Computed values

BiNaO6Pb2 [P4mm, no. 99] / MACE-MPA-0 (machine-learned potential) (remark: without LO-TO splitting) / highest Γ-point phonon frequency: 617 1/cm
GaRu8 [I4/mmm, no. 139] / MACE-MPA-0 (machine-learned potential) (remark: without LO-TO splitting) / highest Γ-point phonon frequency: 198 1/cm
Au3PdSr4 [Pmm2, no. 25], uniaxial strain ∥ [001]: -0.75% / DFT (r2SCAN) / longest Au–X distance (X = first-shell neighbor): 3.324 angstrom / average Poisson strain: 0.235 %
MnPt7 [Cmmm], -1.5% biaxial strain in the (001) plane / DFT (PBEsol) / volume: 15 Å^3/atom
Au5Ir4 [I4/mmm, no. 139] / DFT (r2SCAN) / average DOS within approximately ±0.2 eV of the Fermi level: 0.744 states/eV per atom
AlAsIn3P3 [Cm, no. 8], -1.2% (010) biaxial strain / DFT (r2SCAN) / longest Al–X distance (X = first-shell neighbor): 2.439 angstrom / perpendicular strain ε⊥ along the (010) normal: 0.843 %
GdNiO2 [P4/mmm] / MACE-MPA-0 (machine-learned potential) / volume: 12 Å^3/atom
Mo2FeGaN [P4/mmm] / DFT (PBEsol) / speed of sound (shear waves, polycrystal): 3.699 km/s / elastic Debye temperature θD: 531.5 K
Zr8SiC3 [R-3m] / SevenNet-l3i5 (machine-learned potential) (remark: without LO-TO splitting) / highest Γ-point phonon frequency: 609 1/cm
NiAs-type niobium(II) sulfide [P63/mmc, no. 194], uniaxial strain ∥ [1-100]: +3% / GW (G0W0@PBEsol) / calculated Eg: 0.0 eV
CuPd2Sn [Fm-3m, no. 225], constrained to the Ni2CuSn lattice / AM05 / calculated Eg: 0.0 eV
ZnSnSb2 [I-42d], +3% uniaxial strain along [100], other dimensions held / hybrid DFT (HSE06) / calculated min. direct gap: 0.280 eV / E_strain: 6.467 meV/atom / σ_uniaxial (tensile > 0): 2.322 GPa; vs observed: unstrained ZnSnSb2 (I-42d): band gap = 0.4 eV